gamma-TeO2 in P212121, +1.5% biaxial strain in the (001) plane, other dimensions held by HSE06@PBE -> computed smallest direct gap 4.375 eV; vs expt.: unstrained TeO2 (alpha-TeO2 (paratellurite), P41212): smallest direct gap = 3.79 eV (powder, diffuse reflectance spectroscopy)